DFT results

1. wurtzite ZnS (P63mc), -1.6% biaxial strain in the (0001) plane: GLLB-SC calculated band gap 3.82 eV; vs expt.: unstrained ZnS (2H, P63mc): band gap 3.91 eV (2 K, gap at Gamma)
2. ordered W0.75Mo0.25Te2 (P-6m2, hexagonal), +2.4% uniaxial strain parallel to [11-20]: rev-vdW-DF2 (remark: doubtful) mean electron mass 0.49 m_e
3. Ni3Ag3Sn2 (Pmm2, orthorhombic), under biaxial strain of -1% in the (010) plane: SevenNet-0 (machine-learned potential) energy relative to the unstrained cell 0.860 meV/atom, mean in-plane stress, positive in tension -0.849 GPa
4. LaLuO3 (P3m1, trigonal), -0.75% uniaxial strain parallel to [11-20]: PET-OMat-S (machine-learned potential) volume 14.7 Å³/atom
5. W4S3Se4Te (P3m1, trigonal), at 1.5 gigapascals: rev-vdW-DF2 volume 19.5 Å³/atom
6. TaP (I41md), -2.4% uniaxial strain along [100]: DFT-LDA volume 15.1 Å³/atom
7. Ta6CN5 (P2/m), at 3 GPa: DFT (PBEsol) calculated band gap 0.00 eV
8. AgNS2 (Imm2, orthorhombic): PBE+D3(BJ) density of states within about 0.2 eV of the Fermi level 0.429 states/eV per atom, mean Fermi velocity 4.846 10⁵ m/s
9. chalcopyrite BeSiN2, +0.8% uniaxial strain parallel to [001]: DFT (PBEsol) lattice constant a 4.041 Å, lattice constant c 8.195 Å, density 3.231 g/cm³, mean distance to the nearest neighbour 1.754 Å, shortest distance from Be to its first shell of neighbours 1.767 Å, longest distance from Be to its first shell of neighbours 1.767 Å; vs expt.: unstrained BeSiN2 (wurtzite, P63mc): density 3.24 g/cm³ (X-ray density)
10. CaMg (Imma, orthorhombic): MEAM (force field) energy relative to the R-3m order 6.240 meV/atom
11. Co3Zn2O8 (P6_3mc, hexagonal), (0001) in-plane biaxial strain of +1%, no out-of-plane cell relaxation: SevenNet-0+D3(BJ) (machine-learned potential) energy relative to the unstrained cell 1.457 meV/atom, mean in-plane stress, positive in tension 2.251 GPa
12. LaScO3 (P3m1): SevenNet-l3i5 (machine-learned potential) volume 14.2 Å³/atom; vs expt.: LaScO3 (Pnma): volume 13.31 Å³/atom (diffraction)